Calculated properties

At the TM level, beta-PdCu shows a density of states within about 0.2 eV of the Fermi level of 0.961 states/eV per atom and a mean Fermi velocity of 3.131 10⁵ m/s. According to DFT (PBEsol), trigonal Ag3PO4 (silver phosphate) (space group P-3m1, no. 164) (uniaxial strain ε = -0.5% along [11-20]) has a volume of 13.5 Å³ per atom. Experiment gives unstrained Ag3PO4 (P-43n) a volume of 13.68 Å³/atom (diffraction). At the r2SCAN meta-GGA level, In2Ga2PAs3 (space group P3m1) shows a lattice constant a of 4.110 Å, a lattice constant c of 13.63 Å, a density of 5.203 g/cm³ and a mean distance to the nearest neighbour of 2.492 Å. At the HSE06 hybrid DFT level, cubic Cs2NaLuBr6 (space group Fm-3m, no. 225) (lattice fixed to that of Cs2NaLuCl6) shows a theoretical smallest direct gap of 5.703 eV. According to CAM-B3LYP, Ca2ScAgO4 (space group P4/mmm) has a theoretical smallest direct gap of 6.562 eV. According to HSE06 hybrid DFT, tetragonal LiO (lithium peroxide) (space group P42/mnm, no. 136) ((001)-plane biaxial strain: -1%) has a theoretical smallest direct gap of 5.916 eV. Experimentally, unstrained LiO (P63/mmc) has an optical gap of 3.0 eV (powder, 295 K, UV/Vis diffuse reflectance). At the DFT-LDA level, trigonal HgSnSe (space group P3m1, no. 156) shows a shear modulus (Hill average) of 16.66 GPa, a Young's modulus (Hill average) of 43.90 GPa, an elastic constant C11 of 65.25 GPa, an elastic constant C12 of 16.95 GPa, an elastic constant C13 of 35.29 GPa and an elastic constant C33 of 56.04 GPa. According to SevenNet-0 (machine-learned potential), tetragonal Ca4HgO5 (space group I4/m, no. 87) has a volume of 14.3 Å³ per atom. At the r2SCAN meta-GGA level, hexagonal Nb3CoAl3Ge2 (space group P-62m, no. 189) shows a formation energy of -0.40 eV per atom. According to DFT (PBEsol), BNbO4 (space group I41/amd) has a shear modulus (Hill average) of 154.7 GPa, a Young's modulus (Hill average) of 390.6 GPa, an elastic constant C11 of 538.0 GPa, an elastic constant C12 of 38.98 GPa and an elastic constant C13 of 186.6 GPa. At the SevenNet-0 (machine-learned potential) level, tetragonal Ba2ZnTe2F2 (space group P-4m2, no. 115) shows a shear modulus (Hill average) of 14.41 GPa, a Young's modulus (Hill average) of 38.14 GPa, an elastic constant C11 of 75.81 GPa, an elastic constant C12 of 28.26 GPa, an elastic constant C13 of 31.84 GPa and an elastic constant C33 of 31.45 GPa. According to r2SCAN meta-GGA, AgIn2 (space group Fm-3m) has a density of states within about 0.4 eV of the Fermi level of 0.363 states/eV per atom and a highest zone-centre vibration of the computed cell of 149.9 cm⁻¹. According to r2SCAN meta-GGA, tetragonal CaMgTe2 (space group P-4m2, no. 115) has a highest zone-centre vibration of the computed cell of 252.7 cm⁻¹. According to rev-vdW-DF2, tetragonal RbNa2BN2 (space group I4/mmm, no. 139) has a mean electron effective mass of 0.40 electron masses. At the HSE06 hybrid DFT level, monoclinic Ba4Zn2AsP3 (space group Cm, no. 8) shows a theoretical band gap of 1.25 eV. At the MN12-SX level, tetragonal Tl2HgSiSe4 (space group I-42m, no. 121) ((100)-plane biaxial strain: +3%) shows a theoretical band gap of 1.94 eV. According to HLE17, NaLiBe2Sb2 (space group P-3m1) has a theoretical smallest direct gap of 1.724 eV. At the WC level, WNi2Al (space group P63/mmc) shows a density of states within about 0.2 eV of the Fermi level of 0.734 states/eV per atom. According to DFT (PBEsol), tetragonal B2NP (space group P-4m2, no. 115) ((001)-plane biaxial strain: +0.8%) (remark: without LO-TO splitting) has a highest zone-center phonon frequency of 901 cm⁻¹. At the PET-MAD-S 1.6 (machine-learned potential) level, monoclinic ordered MgSe0.5S1.5 (space group Pm, no. 6) shows a volume of 21.5 Å³ per atom. According to DFT (PBEsol), trigonal CsPdO6Cl (space group P312, no. 149) has a static dielectric constant of 9.6. At the DFT (PBEsol) level, NbRuZn (space group P63/mmc) shows a formation energy of 0.14 eV per atom. According to DFT-LDA, rhombohedral Hf3W2 (space group R-3m, no. 166) has a volume of 18.3 Å³ per atom. At the DFT (PBEsol) level, Mn2Fe2PdPt (space group P2/m) (remark: not the ground state) shows a theoretical band gap of 0.00 eV.